Crystal, Symmetry, Method, Result, measured
D022 titanium trialuminide, "I4/mmm, tetragonal", HSE, lattice constant a 3.810 Å; lattice constant c 8.616 Å, "a = 3.85, c = 8.6 Å (TiAl3 type (DO22))"
Heusler Cu2NiSn, -, revPBE+D3, lattice constant a 5.943 Å, a = 5.984 Å (D0_3)
iron disilicide (FeSi2), "Cmce, orthorhombic", rev-vdW-DF2, lattice constant a 9.862 Å; lattice constant b 7.749 Å; lattice constant c 7.798 Å, "a = 9.877, b = 7.8, c = 7.832 Å (300 K, neutron powder diffraction, on the paper's own axes)"
Cs2HfF6, P-3m1, HSE, lattice constant a 6.475 Å; lattice constant c 5.091 Å, "a = 6.39, c = 5 Å (diffraction)"
chalcopyrite zinc tin arsenide, "I-42d, tetragonal", LDA, lattice constant a 5.782 Å; lattice constant c 11.618 Å, a = 5.852 Å
spinel cobalt chromite, "Fd-3m, cubic", PBE+U, lattice constant a 8.438 Å, "a = 8.333 Å (cubic normal spinel, 300 K, powder XRD)"
barium orthotitanate (Ba2TiO4), "P21/c, monoclinic", revTPSS, lattice constant a 6.134 Å; lattice constant b 7.681 Å; lattice constant c 11.865 Å; cell angle β 117.32 degrees, -
GdNi, "Cmcm, orthorhombic", LDA, lattice constant a 3.620 Å; lattice constant b 9.982 Å; lattice constant c 4.130 Å, "a = 3.778, b = 10.365, c = 4.221 Å (diffraction, on the paper's own axes)"
BeBr2, Ibam, r²SCAN, lattice constant a 5.764 Å; lattice constant b 10.749 Å, "a = 5.569, b = 10.405, c = 5.543 Å (diffraction, on the paper's own axes)"
CuCd(SeO3)2, "P21/c, monoclinic", revPBE+D3, lattice constant a 7.597 Å; lattice constant b 10.450 Å; lattice constant c 7.234 Å; cell angle β 94.06 degrees, -
CsTi3Bi5, "P6/mmm, hexagonal", optB88-vdW, lattice constant a 5.812 Å; lattice constant c 9.485 Å, -
A15 Ti3Ir, "Pm-3n, cubic", GGA-PBEsol, lattice constant a 4.955 Å, a = 5.007 Å (Cr3Si type (A15))
beta-strontium cyanamide, -, revPBE, lattice constant a 4.057 Å; lattice constant c 15.221 Å, "a = 3.973, c = 15.028 Å (293 K, diffraction)"
Zn2Te3O8, C2/c, GGA-PBE, lattice constant a 12.918 Å; lattice constant b 5.290 Å; lattice constant c 12.112 Å; cell angle β 100.03 degrees, "a = 12.681, b = 5.2, c = 11.786 Å (single crystal, single-crystal X-ray diffraction, on the paper's own axes)"
zircon-type scandium phosphate, -, MS2, lattice constant a 6.600 Å; lattice constant c 5.778 Å, "a = 6.573, c = 5.792 Å (powder X-ray diffraction)"
antimony pentoxide (Sb2O5), "C2/c, monoclinic", PBE+D3, lattice constant a 12.788 Å; lattice constant b 4.849 Å; lattice constant c 5.481 Å; cell angle β 103.72 degrees, "a = 12.65, b = 4.78, c = 5.42 Å (powder, X-ray diffraction, on the paper's own axes)"